Compound & experiment & Method & Cell volume per atom [Å³ per atom] \\
\hline
Cu & volume = 11.49 Å³/atom (180 K, diffraction) & PBE+D3 & 11.5 \\